Simulation summary

1. GaAlP2 in Pmn21: DFT (PBE) K0 80 GPa
2. cerussite (lead(II) carbonate), +1% biaxial strain in the (001) plane: MACE-MPA-0 (machine-learned potential) volume 14.5 A^3/atom; vs expt.: unstrained PbCO3 (Pnma): volume = 13.54 Å³/atom (diffraction)
3. Ga2BSb3 in P3m1, at 1.5 GPa: DFT (r2SCAN) (remark: doubtful) crystal density 5.781 g cm⁻³
4. monoclinic aluminum orthoniobate, on the lattice of GaNbO4: DFT (PBEsol) directionally averaged hole effective mass (harmonic mean) 3.264 mₑ
5. VMn2BiO7 in Cm, +1% biaxial strain in the (001) plane: MACE-MPA-0 (machine-learned potential) strain energy per atom 1.462 meV per atom, average in-plane stress (tensile positive) 1.800 GPa
6. Ba2Si (dibarium silicide) in Fm-3m, +1.5% biaxial strain in the (001) plane: DFT (PBEsol) crystal density 4.091 g cm⁻³, nearest-neighbor distance averaged over all atoms 3.418 Å, shortest Ba–neighbor distance in the first coordination shell 3.418 Å, longest Ba–neighbour distance in the first coordination sphere 3.418 Å, relative change in the (001) interplanar spacing -0.718 %
7. K3Sb (tripotassium antimonide) in P6_3/mmc, at 1.5 GPa: vdW-DF-cx (remark: without LO-TO splitting) ω_max(Γ) 155 1/cm
8. MoSSe in P-6m2: DFT-LDA theoretical minimum vertical band gap 0.967 eV
9. AlZr6Sb in P-6m2, at 7.5 GPa: DFT (r2SCAN) D(E) averaged from about 0.2 eV below to about 0.2 eV above EF 0.749 states/eV per atom
10. Ti4Hf4Si5 in Cmmm, -1.5% biaxial strain in the (001) plane: DFT (PBE) lattice constant a 7.973 Å, lattice parameter b 8.642 Å, lattice parameter c 6.851 Å, crystal density 7.359 g cm⁻³, nearest-neighbor distance averaged over all atoms 2.637 Å, shortest Hf–neighbor distance in the first coordination shell 2.683 Å
11. MnZrSi2 in Immm: DFT (PBE) lattice constant a 5.151 Å, lattice parameter b 7.879 Å, lattice parameter c 17.29 Å; vs expt.: a = 5.167, b = 7.892, c = 17.324 Å (diffraction, on the paper's own axes)
12. GeSi3 in P-4m2: DFT-LDA theoretical band gap 0.24 eV